Computed values

According to r2SCANh, Ga3InS6 (R3) has a calculated energy gap of 1.50 eV.
According to r2SCAN, YSc4InN6 (Pmmm) has a calculated energy gap of 0.80 eV.
At the r2SCANh level, ScVO4 (P2/c) shows a calculated energy gap of 3.04 eV. In the lab, ScVO4 (I41/amd) shows an optical gap of 3.49 eV (77 K, lowest band of the luminescence excitation spectrum).
According to LDA, TiTaCu2 (P2/m) has a calculated energy gap of 0.00 eV.
According to GW (G0W0@HSE06), B2NP (R3m) (+3% biaxial strain in the (10-10) plane) has a calculated energy gap of 1.08 eV.
At the r2SCAN+D3(BJ) level, α-Bi2Te3 (uniaxial strain ∥ [11-20]: +3%) shows a calculated energy gap of 0.53 eV. In experiments on unstrained Bi2Te3 (R-3m), the band gap is 0.15 eV (0 K).
At the HSE06 level, W3NbRh2 (Fmm2) shows a calculated energy gap of 0.00 eV.
At the HSE06 level, Ba4SbICl4 (Cm) shows a calculated energy gap of 2.30 eV.
According to HSE06, Nb5TaIr2 (P-4m2) has a calculated energy gap of 0.00 eV.
According to r2SCAN, Al2S2Se (Imm2) (fixed Ga2S2Se cell) has a calculated energy gap of 1.65 eV.
At the GW (G0W0@HSE06) level, CsScSeTe (R3m) shows a calculated energy gap of 2.39 eV.
At the rVV10+SOC level, TaSn3S5Se3 (Pm) shows a calculated energy gap of 0.00 eV.
At the HSE06 level, InGa3P3As (Amm2) shows a calculated energy gap of 1.72 eV.
According to HSE06, Ba4CaTe5 (I4/mmm) (biaxially strained by +0.8% in the (110) plane) has a calculated energy gap of 2.26 eV.
At the r2SCAN+D3(BJ) level, MgHgZn2S4 (I-42m) shows a calculated energy gap of 2.12 eV.
At the r2SCAN+D4 level, Na3BiS4 (I-43m) shows a calculated energy gap of 1.08 eV.
At the WC level, YZn3Al2 (P6/mmm) shows a calculated energy gap of 0.00 eV.
At the AM05 level, Ag2InSnSb2 (R3m) (-2.25% [0001] uniaxial strain, lateral dimensions fixed) shows a calculated energy gap of 0.00 eV.
According to LDA, MgLa2ZrO6 (R-3) has a calculated energy gap of 4.49 eV.
At the PBEsol+DMFT level, CoNi3Cu2 (P2/m) shows a calculated energy gap of 0.00 eV.
At the rSCAN level, RbAgPo (P4/nmm) shows a calculated energy gap of 0.54 eV.
At the r2SCAN level, gamma-GaSe (R3m) (uniaxial strain ∥ [11-20]: +1.6%) shows a calculated energy gap of 1.37 eV. When unstrained GaSe (R3m) is measured, the band gap is 2.0 eV.
At the DSH level, Ca4Bi2O (I4/mmm) shows a calculated energy gap of 1.70 eV.
According to DD-PBE0, InAlN2 (R-3m) has a calculated energy gap of 2.92 eV. Measurements on Al0.5In0.5N (alloy, wurtzite, P63mc) find an optical gap of 2.56 eV (film, sputtered on sapphire, degenerate n-type 10^20-10^21 cm-3, Burstein-Moss shifted).
At the HSEsol+SOC level, Cu3Te2 (P4mm) shows a calculated energy gap of 0.00 eV.
According to r2SCAN, Zn2GeO4 (Cmmm) has a calculated energy gap of 1.71 eV. As measured, Zn2GeO4 (willemite, R-3) has a band gap of 4.6 eV.
According to HSE06, B2PSb (R3m) (+1.5% uniaxial strain along [0001]) has a calculated energy gap of 0.83 eV.
At the HSE06 level, Na2CdSnCl6 (R3) shows a calculated energy gap of 3.69 eV.
At the HSE06 level, TaVC (Cm) shows a calculated energy gap of 0.00 eV.
At the HSE06+D3(BJ) level, InHS (P-1) shows a calculated energy gap of 2.58 eV.
According to SCAN+rVV10, Ta2Al (P63/mmc) has a calculated energy gap of 0.00 eV. Experiment gives Ta2Al (P42/mnm) a band gap of 0 eV (metallic, no gap).
At the HSE06 level, corundum V2O3 (R-3c) (biaxially strained by -1% in the (10-10) plane) (remark: doubtful) shows a calculated energy gap of 1.10 eV. Experiment gives unstrained V2O3 (C2/c) a band gap of 0.6 eV (at an unstated temperature).